DFT results

When delafossite AgAlO2 (space group R-3m) is calculated with hybrid DFT (HSE06), the volume is 11.0 Å³/atom. As measured, AgAlO2 (P63/mmc) has a volume of 11.09 Å³/atom (diffraction).
When SrPbSb2O4Cl2 (space group Amm2) is calculated with hybrid DFT (HSE06), the wavenumber of the lowest-lying optical phonon at the Brillouin zone centre (negative if imaginary) is 69.98 1/cm.
We ran DFT (r2SCAN) on Ba2CuAu (space group R3m) and found that its heat of formation is -0.40 eV/atom.
When ZrTe2 (space group R-3m) (at 1.5 GPa) is calculated with HSE06+D3(BJ), the volume is 27.9 Å³/atom.
When PtSn2S3Se3 (space group P3m1) is calculated with SCAN+rVV10, the calculated smallest direct gap is 1.435 eV.
We ran DFT-PBEsol on AgCd2InS4 (space group I-42m) (at 1.5 GPa) and found that its wavenumber of the lowest-lying optical phonon at the Brillouin zone centre (negative if imaginary) is 39.04 1/cm.
When Ca2SnGeSe4 (space group P2/m) is calculated with MS1, the volume is 26.3 Å³/atom.
We ran DFT-PBEsol on LiNbO2 (space group P63/mmc) (+2% biaxial strain in the (10-10) plane, other dimensions held) and found that its wavenumber of the lowest-lying optical phonon at the Brillouin zone centre (negative if imaginary) is 58.08 1/cm, its relative permittivity εr (electronic contribution, averaged over directions) is 8.566 and its orientationally averaged refractive index in the long-wavelength limit is 2.927.
We ran DFT (r2SCAN) on TiAg2 (space group P6/mmm) and found that its bulk modulus is 122 GPa.
When BaNiSn3 (space group I4mm) is calculated with LDA (VWN), the DOS within ~0.2 eV of EF is 0.378 states/eV per atom.
When SrAl2C2 (space group P-3m1) (+1% biaxial strain in the (0001) plane) is calculated with DFT (r2SCAN), the (0001) out-of-plane strain is -0.346 %.
We ran optPBE-vdW on Ag2CdGeS3Se (space group Cm) and found that its heat of formation is -0.39 eV/atom.